Calculated properties

| Compound | Symmetry | System | lab value | Functional | Result |
|---|---|---|---|---|---|
| Ce1 O6 Pb1 Te1 | P2_12_12_1 | temperature: 300 | - | Boltzmann equation in r2SCAN | average lattice thermal conductivity at 300 K from the Boltzmann transport equation with r2SCAN 1.95 W m-1 K-1; minimum over directions of the lattice thermal conductivity κ_l at 300 K from r2SCAN Boltzmann transport 1.67 W m-1 K-1; κ_L anisotropy (max/min) at 300 K from the r²SCAN phonon BTE 1.28; average phonon linewidth-to-frequency ratio at 300 K from the Boltzmann transport equation with r2SCAN 2.42 %; fraction of the phonon thermal conductivity carried by interband tunneling at 300 K (r2SCAN BTE) 18.91 % |
| CuB3S4 | C2/m | temperature: 300 | - | Boltzmann equation in r2SCAN | average lattice thermal conductivity at 300 K from the Boltzmann transport equation with r2SCAN 4.00 W m-1 K-1; lowest directional κ_L at 300 K (r2SCAN) 1.77 W m-1 K-1; lattice thermal conductivity anisotropy κ_max/κ_min at 300 K (r2SCAN) 3.9; mode-averaged phonon linewidth normalized by frequency at 300 K with the r2SCAN meta-GGA 4.4 %; fraction of the phonon thermal conductivity carried by interband tunneling at 300 K (r2SCAN BTE) 8.63 % |
| Al4 P4 S1 Zn1 | P3m1 | temperature: 300, grain: 20 | - | Boltzmann equation in r2SCAN | average lattice thermal conductivity at 300 K from the Boltzmann transport equation with r2SCAN 27.25 W m-1 K-1; minimum over directions of the lattice thermal conductivity κ_l at 300 K from r2SCAN Boltzmann transport 15.44 W m-1 K-1; κ_L anisotropy (max/min) at 300 K from the r²SCAN phonon BTE 2.15; average phonon linewidth-to-frequency ratio at 300 K from the Boltzmann transport equation with r2SCAN 0.69 %; fraction of the phonon thermal conductivity carried by interband tunneling at 300 K (r2SCAN BTE) 0.85 %; isotropically averaged lattice contribution to the thermal conductivity for a crystallite size of 20 nm at 300 K (DFT, r2SCAN) 6.3 W m-1 K-1 |
| Al1 Au1 O2 | R-3m | temperature: 300 | - | Boltzmann equation in r2SCAN | average lattice thermal conductivity at 300 K from the Boltzmann transport equation with r2SCAN 38.66 W m-1 K-1; minimum over directions of the lattice thermal conductivity κ_l at 300 K from r2SCAN Boltzmann transport 34.98 W m-1 K-1; κ_L anisotropy (max/min) at 300 K from the r²SCAN phonon BTE 1.16; average phonon linewidth-to-frequency ratio at 300 K from the Boltzmann transport equation with r2SCAN 0.79 %; fraction of the phonon thermal conductivity carried by interband tunneling at 300 K (r2SCAN BTE) 0.39 % |
| Nd2 O5 Pd1 Pt1 | Pm | temperature: 300 | - | Boltzmann equation in r2SCAN | average lattice thermal conductivity at 300 K from the Boltzmann transport equation with r2SCAN 6.90 W m-1 K-1; lowest directional κ_L at 300 K (r2SCAN) 5.90 W m-1 K-1; κ_L anisotropy (max/min) at 300 K from the r²SCAN phonon BTE 1.39; average phonon linewidth-to-frequency ratio at 300 K from the Boltzmann transport equation with r2SCAN 1.08 %; fraction of the phonon thermal conductivity carried by interband tunneling at 300 K (r2SCAN BTE) 4.05 % |
| Mg1 O2 Zn1 | R-3m | temperature: 300, grain: 20 | - | Boltzmann equation in r2SCAN | average lattice thermal conductivity at 300 K from the Boltzmann transport equation with r2SCAN 11.52 W m-1 K-1; minimum over directions of the lattice thermal conductivity κ_l at 300 K from r2SCAN Boltzmann transport 9.97 W m-1 K-1; κ_L anisotropy (max/min) at 300 K from the r²SCAN phonon BTE 1.23; average phonon linewidth-to-frequency ratio at 300 K from the Boltzmann transport equation with r2SCAN 2.80 %; fraction of the phonon thermal conductivity carried by interband tunneling at 300 K (r2SCAN BTE) 4.00 %; phonon thermal conductivity for 20 nm grains at 300 K calculated with r2SCAN 6.00 W m-1 K-1 |
| Be2GeSiN4 | I-42m | temperature: 300, grain: 20 | - | Boltzmann equation in r2SCAN | average lattice thermal conductivity at 300 K from the Boltzmann transport equation with r2SCAN 101.68 W m-1 K-1; minimum over directions of the lattice thermal conductivity κ_l at 300 K from r2SCAN Boltzmann transport 82.90 W m-1 K-1; κ_L anisotropy (max/min) at 300 K from the r²SCAN phonon BTE 1.34; average phonon linewidth-to-frequency ratio at 300 K from the Boltzmann transport equation with r2SCAN 0.19 %; fraction of the phonon thermal conductivity carried by interband tunneling at 300 K (r2SCAN BTE) 0.14 %; isotropically averaged lattice contribution to the thermal conductivity for a crystallite size of 20 nm at 300 K (DFT, r2SCAN) 15.7 W m-1 K-1 |
| O1 Zn1 | F-43m | temperature: 300, grain: 20 | O1 Zn1 (P63mc): thermal conductivity 60 W/(m K) (ceramic, 298 K, 0.5% porosity) | Boltzmann equation in r2SCAN | average lattice thermal conductivity at 300 K from the Boltzmann transport equation with r2SCAN 53.00 W m-1 K-1; minimum over directions of the lattice thermal conductivity κ_l at 300 K from r2SCAN Boltzmann transport 53.00 W m-1 K-1; κ_L anisotropy (max/min) at 300 K from the r²SCAN phonon BTE 1.00; average phonon linewidth-to-frequency ratio at 300 K from the Boltzmann transport equation with r2SCAN 0.72 %; fraction of the phonon thermal conductivity carried by interband tunneling at 300 K (r2SCAN BTE) 0.50 %; isotropically averaged lattice contribution to the thermal conductivity for a crystallite size of 20 nm at 300 K (DFT, r2SCAN) 11.7 W m-1 K-1 |
| As1 P1 Si2 | P-6m2 | temperature: 300 | - | Boltzmann equation in r2SCAN+rVV10 | average lattice thermal conductivity at 300 K from the Boltzmann transport equation with r2SCAN 71.38 W m-1 K-1; minimum over directions of the lattice thermal conductivity κ_l at 300 K from r2SCAN Boltzmann transport 2.50 W m-1 K-1; maximum-to-minimum directional phonon thermal conductivity ratio at 300 K from vdW-corrected r²SCAN 42.4; average frequency-normalised phonon broadening at 300 K from r2SCAN including dispersion interactions 0.3 %; fraction of the phonon thermal conductivity carried by interband tunneling at 300 K (r2SCAN BTE) 0.04 % |
| Sb2 Sn1 Te4 | P6_3mc | temperature: 300 | Sb2 Sn1 Te4 (R-3m): thermal conductivity 0.56 W/(m K) (320 K, less the electrons' part) | Boltzmann equation in r2SCAN+rVV10 | average lattice thermal conductivity at 300 K from the Boltzmann transport equation with r2SCAN 1.07 W m-1 K-1; average phonon linewidth-to-frequency ratio at 300 K from the Boltzmann transport equation with r2SCAN 3.66 %; fraction of the phonon thermal conductivity carried by interband tunneling at 300 K (r2SCAN BTE) 19.63 % |
| Al2 F7 Li1 | C2/c | temperature: 300, grain: 20 | - | Boltzmann equation in r2SCAN | average lattice thermal conductivity at 300 K from the Boltzmann transport equation with r2SCAN 3.91 W m-1 K-1; minimum over directions of the lattice thermal conductivity κ_l at 300 K from r2SCAN Boltzmann transport 1.70 W m-1 K-1; κ_L anisotropy (max/min) at 300 K from the r²SCAN phonon BTE 3.59; average phonon linewidth-to-frequency ratio at 300 K from the Boltzmann transport equation with r2SCAN 5.90 %; fraction of the phonon thermal conductivity carried by interband tunneling at 300 K (r2SCAN BTE) 21.67 %; isotropically averaged lattice contribution to the thermal conductivity for a crystallite size of 20 nm at 300 K (DFT, r2SCAN) 3 W m-1 K-1 |
| Br1 Cl2 O3 Tm1 Y2 | P-3m1 | temperature: 300 | - | Boltzmann equation in r2SCAN+D4 | average lattice thermal conductivity at 300 K from the Boltzmann transport equation with r2SCAN 11.58 W m-1 K-1; average frequency-normalised phonon broadening at 300 K from r2SCAN including dispersion interactions 1.2 %; fraction of the phonon thermal conductivity carried by interband tunneling at 300 K (r2SCAN BTE) 1.00 % |